Simulation summary

## Cd3Ni4Si (#123), at a pressure of 9 GPa
PET-OMat-S (machine-learned potential) results
mean atomic volume: 13.3 Å^3/atom

## Sn2H2Cl4 (#14)
DFT (LDA) results
mean atomic volume: 20.7 Å^3/atom

## C4H10Cl2N10Zn (C2/c)
r²SCAN+rVV10 results
mean atomic volume: 10.6 Å^3/atom
observed: volume = 11.06 Å³/atom (120 K, diffraction)

## Ti5Ta (#189), +1.2% uniaxial strain parallel to [0001]
PBEsol+SOC results
mean atomic volume: 17.0 Å^3/atom